| Crystal | Symmetry | Case | Method | Result | measured |
|---|---|---|---|---|---|
| ThIBr | R3m, No. 160 | - | r2SCAN+D4 | density 7.08 g/cm³; E_compound − E_competing phases 18 meV atom⁻¹ | - |
| Mn2Co4SnSb | P4/mmm | - | r²SCAN | density 9.21 g/cm³; E_compound − E_competing phases -15 meV atom⁻¹; atomisation energy per atom 4.06 eV atom⁻¹; DOS at the Fermi level 0.24 per eV per atom | - |
| CaSn2F6 | P42/m, No. 84 | - | PBE | net magnetization 0.00 Bohr magnetons per atom | - |
| Sr2Cr(BO3)2 | C2/m, No. 12 | - | r2SCAN+rVV10 | shear modulus of elasticity 49 GPa; Young modulus 126 GPa | - |
| LiYTl | P-62m | - | r²SCAN | net magnetization 0.00 Bohr magnetons per atom | - |
| K4ScCr2F12 | I41, No. 80 | - | r2SCAN+U | ΔEf -3.29 eV atom⁻¹ | - |
| NaCoF4 | Fdd2, No. 43 | - | r2SCAN+U | largest altermagnetic band splitting 0.24 eV; average altermagnetic spin splitting 0.045 eV; altermagnetic (AM) stabilisation energy ΔE = min(E_non-AM) − min(EAM) 17.5 meV per magnetic atom | - |
| Pb2GeS4 | P21/c, No. 14 | - | r2SCAN+rVV10 | atomic volume 25.0 Å³ per atom | volume = 25.22 Å³/atom (diffraction) |
| Cu2PtCl6 | C2/m, No. 12 | - | r2SCAN+rVV10 | bulk modulus B 21 GPa | - |
| RbAgSe | P63/mmc | - | PBE | atomic volume 31.0 Å³ per atom | - |
| RbBiO2 | R-3m | - | r2SCAN+rVV10 | density 7.41 g/cm³; E_compound − E_competing phases 122 meV atom⁻¹; atomisation energy per atom 3.66 eV atom⁻¹ | - |
| AgMnF3 | I4/mcm, No. 140 | start: HSE06 | DFT (HSE06) | Eg (HSE06 starting point for G₀W₀) 2.43 eV | - |
| NaBe2(BO3)F2 | R32 | - | r²SCAN | ΔEf -2.97 eV atom⁻¹ | - |
| LiSmO2 | Pnma, No. 62 | - | r²SCAN | atomic volume 11.9 Å³ per atom | - |
| SrSn | Cmcm, No. 63 | - | r²SCAN | density 4.91 g/cm³; E_compound − E_competing phases -89 meV atom⁻¹; atomisation energy per atom 3.32 eV atom⁻¹; DOS at the Fermi level 0.37 per eV per atom | density = 5.02 g/cm³ (CrB type, X-ray diffraction) |
| AgCuNiF6 | R3, No. 146 | - | r2SCAN+U | atomic volume 12.4 Å³ per atom | - |